How well do first-principles methods describe NiPbF6 (R-3)?

### Lattice constant c
| source | value | notes |
|---|---|---|
| r²SCAN | 14.2 Å | calculated |
| GGA-PBEsol | 14.12 Å | calculated |
| measured | 14 Å | - |

### Volume
| source | value | notes |
|---|---|---|
| r2SCAN+U | 13.42 Å³/atom | calculated |
| GGA-PBEsol | 13.64 Å³/atom | calculated |
| r²SCAN | 13.35 Å³/atom | calculated |
| HSE | 14.45 Å³/atom | calculated |
| PET-OMat-S (machine-learned potential) | 14.62 Å³/atom | calculated |
| optB88-vdW | 13.42 Å³/atom | calculated |
| r2SCAN0 | 13.42 Å³/atom | calculated |
| GGA-PBE | 16.1 Å³/atom | calculated |
| measured | 13.71 Å³/atom | diffraction |

### Lattice constant a
| source | value | notes |
|---|---|---|
| GGA-PBEsol | 5.173 Å | calculated |
| r²SCAN | 5.105 Å | calculated |
| measured | 5.21 Å | - |